{"formula": "hexagonal AuYSi", "sg": "P-6m2, no. 187", "observed": "AuYSi (P63mc): volume 20.03 Å³/atom (diffraction)", "xc": "SevenNet-l3i5 (machine-learned potential)", "volume [Å³/atom]": 20.7}
{"formula": "rhombohedral AgSc3Y2Se8", "sg": "R3m, no. 160", "xc": "r2SCAN", "hole mass (harmonic mean over directions) [m_e]": 0.732}
{"formula": "orthorhombic ScSi2 (scandium disilicide)", "sg": "Cmcm, no. 63", "observed": "ScSi2 (P6/mmm): volume 15.02 Å³/atom (diffraction)", "xc": "CHGNet 0.3.0 (machine-learned potential)", "remark": "doubtful: it relaxed to a cell whose proportions differ from the given one's by over 8%", "volume [Å³/atom]": 17.3}
{"formula": "monoclinic AlAgMgTe3", "sg": "Cm, no. 8", "xc": "HSE03", "transverse speed of sound in a polycrystal [km/s]": 1.793, "elastic Debye temperature [K]": 188.8}